## matlockite-type BaFI in P4/nmm, (100) surface, 13.8 Å film
DFT (PBE) results
computed electronic band gap: 4.14 eV

## rhombohedral AlScO$_{3}$ in R3c, V$_\text{Al}^{×}$, 40-atom cell, from the pure elements
r2SCAN meta-GGA results
formation energy: 12.91 eV

## hexagonal MoHfN$_{2}$ in P$\bar{6}$m2
DFT (PBEsol) results
volume per atom: 12.3 Å³ per atom

## orthorhombic Sn$_{2}$CuAu(010) slab in Imm2, 15.7 Å film
PBE+D3(BJ) results
average DOS within approximately ±0.2 eV of the Fermi level: 0.488 states/eV per atom

## SrCaPt2Cd in Imm2, (010) surface, 5.8 Å film
DFT (PBE) results
computed electronic band gap: 0.00 eV

## D022 Al$_{3}$Nb
LDA (VWN) results
average DOS within approximately ±0.4 eV of the Fermi level: 0.158 states/eV per atom

## Bi3SbTe6, neutral Bi-on-Te antisite (site 2 of 6) in a sheet, 20-atom cell
r2SCAN+rVV10 results
remark: doubtful
vacuum work function: 5.02 eV

## L12 Pt$_{3}$V(111) slab, 13.6 Å film
DFT (PBE) results
vacuum work function: 5.23 eV

## EuRu4P12 in Im-3, no. 204, neutral ruthenium antisite on the phosphorus site, 34-atom cell
r2SCAN meta-GGA results
total spin moment per cell: 14.38 μB
max. atomic spin moment m$_{s}$: 6.638 μB

## orthorhombic IrTaS$_{4}$ in Pmn2$_{1}$, nanosheet, 1 layer
PET-OMat-S+D3(BJ) (machine-learned potential) results
cleaving energy: 0.47 J m⁻²

## orthorhombic MoWNb$_{2}$S$_{8}$ in Pmm2, P$_\text{S}$ (next to 1 Nb and 2 W), 1 in 16
PBE+D3(BJ) results
average DOS within approximately ±0.4 eV of the Fermi level: 0.483 states/eV per atom

## Janus SnSSe in P3m1, sheet, 1 layer
HSE06@PBE results
computed electronic band gap: 1.59 eV
experiment: SnSSe (alloy, P-3m1): band gap 1.59 eV (nanostructure, diffuse reflectance)

## rhombohedral AlGa$_{5}$N$_{5}$P in R3, Sn$_\text{Ga}$ (site 2 of 3), 1 in 10
DFT (PBEsol) results
remark: doubtful: the moment doesn't fit the electron count, so bands are partly filled on this k-mesh
computed largest energy gap near the Fermi level: 0.885 eV
computed energy gap between occupied and unoccupied states: 0.000 eV

## PbSi3Ge4 in Amm2, Fe substituting for Pb, 1 in 4
DFT (PBE) results
a: 3.985 Å
b-axis lattice constant: 8.170 Å
lattice constant c: 11.64 Å
average distance from the impurity site to the 4 nearest atoms: 2.367 Å
relative change in volume per atom: -3.177 %

## chalcopyrite MgSiAs$_{2}$, Li$_\text{i}^{×}$, 32-atom cell, from the pure elements
r2SCAN meta-GGA results
remark: doubtful: it includes the strain energy of another functional's geometry
formation energy: 0.45 eV

## Ag(111) slab, 7.2 Å film
DFT (PBE) results
remark: doubtful
average DOS within approximately ±0.2 eV of the Fermi level: 0.308 states/eV per atom